GGA-PBEsol gives Li3VO4 (Pnma) (remark: doubtful) a hole mass (harmonic mean over directions) of 3.940 m_e. r²SCAN predicts that B1 BaS has a hole mass (harmonic mean over directions) of 0.629 m_e and a melting point of 2335 K. In experiments on it, the melting point is 2473 K (cubic). r²SCAN gives KBiHf2O6 (Pmm2) (-3% uniaxial strain along [010]) (remark: doubtful) a hole mass (harmonic mean over directions) of 1.715 m_e and an energy relative to the unstrained cell of 9.675 meV/atom. GGA-PBE predicts that AgTlTe (Pnma) (+0.8% biaxial strain in the (001) plane) (remark: doubtful) has a hole mass (harmonic mean over directions) of 0.603 m_e. optB86b-vdW predicts that AgMg$_2$GaSe$_4$ (Pmn2$_1$) ((010) biaxial strain, ε = +3.6%) has a hole mass (harmonic mean over directions) of 0.427 m_e. GGA-PBE gives TiSi$_3$O$_8$ (Immm) a hole mass (harmonic mean over directions) of 1.517 m_e. GGA-PBEsol predicts that Ag$_2$Mg$_2$CS (P4mm) has a hole mass (harmonic mean over directions) of 0.274 m_e. GGA-PBE predicts that RbSr$_2$AsI$_2$ (P$\bar{6}$m2) has a hole mass (harmonic mean over directions) of 0.746 m_e, a shear modulus (Hill average) of 12.32 GPa, a Young's modulus (Hill average) of 30.99 GPa, an elastic constant C11 of 38.15 GPa and an elastic constant C12 of 16.30 GPa. GGA-PBEsol gives α-Rh$_2$O$_3$ ((10$\bar{1}$0) biaxial strain, ε = +1%) a hole mass (harmonic mean over directions) of 2.228 m_e and a mean in-plane stress, positive in tension of 3.045 GPa. WC gives BaCaTi$_2$O$_6$ (P4mm) (remark: doubtful) a hole mass (harmonic mean over directions) of 1.536 m_e. optB88-vdW+U gives trigonal I₄PbZn (P3m1, No. 156) (on the lattice of PbCdI4) a hole mass (harmonic mean over directions) of 0.779 m_e. LDA gives InGa$_5$P$_3$As$_3$ (P3m1) (under 1.5 GPa) a hole mass (harmonic mean over directions) of 0.081 m_e. r2SCAN+D3(BJ) gives MgSnO2 (P4mm) (at 6 GPa) a hole mass (harmonic mean over directions) of 0.782 m_e. GGA-PBE gives LiAg$_3$Cl$_4$ (P$\bar{4}$3m) (remark: doubtful) a hole mass (harmonic mean over directions) of 1.475 m_e. LDA gives CuPt-ordered GaAlAs$_2$ (uniaxial strain ε = +1.5% along [0001]) a hole mass (harmonic mean over directions) of 0.134 m_e, an energy relative to the unstrained cell of 2.075 meV/atom and a uniaxial stress, positive in tension of 1.956 GPa. vdW-DF-cx predicts that TiSiC2 (P63mc) (remark: doubtful) has a hole mass (harmonic mean over directions) of 1.563 m_e. GGA-PBEsol predicts that MgLa$_2$TiO$_6$ (P4/mmm) has a hole mass (harmonic mean over directions) of 0.958 m_e. GGA-PBEsol gives cubic Si$_3$N$_4$ ((001) biaxial strain, ε = +0.75%) (remark: doubtful) a hole mass (harmonic mean over directions) of 0.762 m_e. LDA predicts that SnGeN$_2$ (Ima2) (-2.25% biaxial strain parallel to (001), zero out-of-plane strain) has a hole mass (harmonic mean over directions) of 0.574 m_e. PBE+D3(BJ) predicts that Si$_5$Ge$_3$ (P$\bar{4}$3m) (under 2 GPa) has a hole mass (harmonic mean over directions) of 0.179 m_e. GGA-PBE predicts that Cs$_2$CdPbBr$_6$ (Fm$\bar{3}$m) ((001) biaxial strain, ε = -1%) has a hole mass (harmonic mean over directions) of 0.500 m_e. GGA-PBEsol predicts that Zn$_2$SSe (Cm) (sheared by +5.4% between the [001] and [010] axes) has a hole mass (harmonic mean over directions) of 0.342 m_e, an energy relative to the unstrained cell of 5.621 meV/atom and a shear stress of 1.602 GPa. GGA-PBEsol predicts that Ge$_3$Si$_3$N$_8$ (P31c) ((0001) biaxial strain, ε = +1%) has a hole mass (harmonic mean over directions) of 1.340 m_e, an energy relative to the unstrained cell of 2.792 meV/atom and a mean in-plane stress, positive in tension of 4.068 GPa. GGA-PBE predicts that BaSn3O4 (Cm) (remark: doubtful) has a hole mass (harmonic mean over directions) of 1.239 m_e. GGA-PBE predicts that SnGeSiO$_6$ (Cc) (remark: doubtful) has a hole mass (harmonic mean over directions) of 3.850 m_e. GGA-PBE predicts that NbSe$_2$Br$_2$ (C2/m) (+3.6% biaxial strain parallel to (001), zero out-of-plane strain) (remark: doubtful) has a hole mass (harmonic mean over directions) of 1.568 m_e. r2SCAN+rVV10 predicts that half-Heusler TiCoSb (F$\bar{4}$3m) (under 4 GPa) has a hole mass (harmonic mean over directions) of 0.712 m_e. Experimentally, TiCoSb (half-Heusler C1b, F-43m) at ambient pressure has a hole mass of 1.9 m_e (single crystal, heavy holes, ARPES). LDA gives In2SeS (P21/m) (remark: doubtful: the gap is so narrow that the bands may be inverted) a hole mass (harmonic mean over directions) of 0.230 m_e. GGA-PBE predicts that RbAgCl$_2$ (P$\bar{3}$m1) (remark: doubtful) has a hole mass (harmonic mean over directions) of 1.585 m_e. LDA predicts that Mo$_4$S$_7$Se (P3m1) (-1.5% biaxial strain parallel to (0001), zero out-of-plane strain) has a hole mass (harmonic mean over directions) of 1.002 m_e. PW91 predicts that GeHf$_3$O$_8$ (C2) (remark: doubtful) has a hole mass (harmonic mean over directions) of 1.861 m_e. GGA-PBE predicts that Hf$_2$Sn$_2$S$_7$Se (Cm) (remark: doubtful) has a hole mass (harmonic mean over directions) of 0.572 m_e.